Calculated properties

* perovskite NdInO3, stress-free, space group Pnma, pseudocubic axes a ≤ b ≤ c: DFT-LDA (remark: this method missed its lab check) lattice parameter a 4.026 Å, b-axis lattice constant 4.049 Å, cell parameter along the c axis 4.049 Å, formula-unit volume 65.90 Å^3
* cadmium-doped ZrO2 in the polar Pca2_1 phase, Cd on 9.38% of cation sites with compensating V_O on 4.69% of O sites, stress-free, one quasi-random Zr29Cd3O61 cell: r²SCAN (remark: not checked against measurements; the polar phase is strongly distorted) lattice parameter a 5.259 Å, b lattice parameter 5.097 Å, unit-cell edge c 5.151 Å
* Ca/Zr co-doped zinc-blende AlN (12.5% Ca and 12.5% Zr, as fractions of cation sites), stress-free, one quasi-random Al36Ca6Zr6N48 cell: r2SCAN+rVV10 (remark: not checked against measurements) lattice parameter a 4.547 Å
* Ir (iridium) (Fm-3m): RPBE lattice parameter a 3.885 Å
* perovskite compound LaScO3, (111) film at 0% biaxial strain, space group Pnma, pseudocubic axes a ≤ b ≤ c: r2SCAN+rVV10 (remark: not checked against measurements; functionals give different space groups) lattice parameter a 4.026 Å, b-axis lattice constant 4.056 Å, cell parameter along the c axis 4.056 Å, formula-unit volume 66.23 Å^3, ⟨B–X–B⟩ angle (B = octahedral cation, X = bridging anion) 148.8 deg, maximum lattice angle deviation from 90° 0.4 deg
* In-substituted wurtzite GaN (16.7% cation-site substitution), (0001) film at -2% biaxial strain, one quasi-random Ga40In8N48 cell: r2SCAN+rVV10 (remark: not checked against measurements) lattice parameter a 3.172 Å, unit-cell edge c 5.319 Å
* a (111) superlattice of perovskite SrTiO3 and SrZrO3, 2 and 2 cation planes in turn, stress-free, space group Pc, pseudocubic axes a ≤ b ≤ c: DFT-LDA (remark: not checked against measurements) lattice parameter a 3.950 Å, b-axis lattice constant 3.963 Å, cell parameter along the c axis 3.963 Å, formula-unit volume 62.02 Å^3, ⟨B–X–B⟩ angle (B = octahedral cation, X = bridging anion) 160.7 deg, maximum lattice angle deviation from 90° 0.2 deg
* polar orthorhombic (Pca21) HfO2 with Gd on 6.25% of the cation sites and compensating vacancies on 1.56% of the O sites, (001) film at -2% biaxial strain, one quasi-random Hf30Gd2O63 cell: r²SCAN (remark: not checked against measurements) lattice parameter a 5.162 Å, b lattice parameter 4.948 Å, unit-cell edge c 5.159 Å
* wurtzite AlN with Ca on 25% of the cation sites and Ge on 25% of the cation sites, stress-free, one quasi-random Al24Ca12Ge12N48 cell: GGA-PBEsol (remark: not checked against measurements) lattice parameter a 3.285 Å, unit-cell edge c 5.188 Å
* anatase TiO2:Ga,Li (1 Ga replacing Ti, 1 interstitial Li, 16-formula-unit cell), lowest arrangement found, stress-free, space group C2, the ideal anatase cell's axes a ≤ b: DFT-LDA (remark: not checked against measurements) lattice parameter a 3.755 Å, b-axis lattice constant 3.755 Å, cell parameter along the c axis 9.448 Å, formula-unit volume 33.30 Å^3
* layered hexagonal GaN alloyed with Sc (25% of the cation sublattice), flat layers imposed, clamped to the wurtzite phase's (0001) plane at -1% biaxial strain, one quasi-random Ga36Sc12N48 cell: r²SCAN (remark: not checked against measurements) lattice parameter a 3.240 Å, unit-cell edge c 5.060 Å
* hexagonal close-packed zirconium: RPBE lattice parameter a 3.260 Å, unit-cell edge length c 5.208 Å; vs experiment: a = 3.231 Å (α, hP2)
* antifluorite diiridium phosphide: GGA-PBEsol (remark: the lattice has imaginary phonons at 295 K in one or more functionals) lattice parameter a 5.533 Å; vs experiment: a = 5.546 Å (cubic)
* TiO2 anatase, (112) film at +2% biaxial strain, space group C2/c, the ideal anatase cell's axes a ≤ b: DFT-LDA (remark: not checked against measurements) lattice parameter a 3.751 Å, b-axis lattice constant 3.751 Å, cell parameter along the c axis 9.574 Å, formula-unit volume 33.64 Å^3, maximum lattice angle deviation from 90° 2.0 deg
* La-substituted wurtzite Al0.75Sc0.25N (12.5% cation-site substitution), stress-free, one quasi-random Al30Sc12La6N48 cell: DFT-LDA (remark: not checked against measurements) lattice parameter a 3.311 Å, unit-cell edge c 5.062 Å
* silicon-doped rocksalt Al0.67Sc0.33N, dopant site fraction 18.8%, compensating cation-vacancy site fraction 6.25%, stress-free, one quasi-random Al20Sc16Si9N48 cell: GGA-PBEsol (remark: not checked against measurements) lattice parameter a 4.189 Å
* wurtzite Al0.67Sc0.33N with As on 4.17% of the anion sites, stress-free, one quasi-random Al32Sc16N46As2 cell: DFT-LDA (remark: not checked against measurements) lattice parameter a 3.266 Å, unit-cell edge c 5.021 Å
* Mg2Ni3Si Laves phase: GGA-PBEsol lattice parameter a 4.9417 Å, unit-cell edge length c 10.9522 Å; vs experiment: a = 5.004, c = 11.089 Å
* intermetallic YAu3 (Pmmn), axes a < c < b: r²SCAN lattice parameter a 5.016 Å, b lattice parameter 6.198 Å, unit-cell edge length c 5.103 Å
* superlattice of alternating (001) layers of rock-salt MgO and BeO, 3 and 1 cation planes in turn, stress-free, space group P21, pseudocubic axes a ≤ b: GGA-PBEsol (remark: not checked against measurements; functionals give different space groups) lattice parameter a 4.238 Å, b-axis lattice constant 4.244 Å, cell parameter along the c axis 4.018 Å, formula-unit volume 18.07 Å^3, maximum lattice angle deviation from 90° 0.7 deg
* η2-CuAl: r²SCAN lattice parameter a 11.975 Å, b lattice parameter 4.0657 Å, unit-cell edge length c 6.8544 Å
* anatase-phase TiO2 in which 2 Y and 1 W replace Ti atoms in a cell of 8 formula units, lowest arrangement found, stress-free, space group P1, the ideal anatase cell's axes a ≤ b: r2SCAN+rVV10 (remark: not checked against measurements; the anatase cell is partly reconstructed) lattice parameter a 3.723 Å, b-axis lattice constant 3.845 Å, cell parameter along the c axis 10.589 Å, formula-unit volume 37.21 Å^3, maximum lattice angle deviation from 90° 10.4 deg
* GeO2 with a rutile-type crystal structure, stress-free, space group P42/mnm, the ideal rutile cell's axes a ≤ b: GGA-PBEsol lattice parameter a 4.427 Å, b-axis lattice constant 4.427 Å, cell parameter along the c axis 2.883 Å, formula-unit volume 28.25 Å^3
* yttrium-doped ZrO2 in the polar Pca2_1 phase, Y on 6.25% of cation sites with compensating V_O on 1.56% of O sites, (111) film at +1% biaxial strain, one quasi-random Zr30Y2O63 cell: r²SCAN (remark: not checked against measurements) lattice parameter a 5.314 Å, b lattice parameter 5.109 Å, unit-cell edge c 5.145 Å